AM05 predicts that BaAl<sub>2</sub>O<sub>4</sub> [C2, No. 5] has a volume of 15.0 Å³ per atom. Experiment gives BaAl2O4 (P6322) a volume of 14.82 Å³/atom (diffraction).
PBEsol predicts that W4Mo2C3Si3 [P3m1] has a volume of 12.3 Å³ per atom.
HISS+SOC gives CdBeZn2S4 [P3m1] (+6.75% shear strain between [1-100] and [0001]) a calculated band gap of 3.40 eV.
PBEsol+DMFT predicts that CuSnO<sub>3</sub> [Pmma, No. 51] has a calculated band gap of 2.10 eV.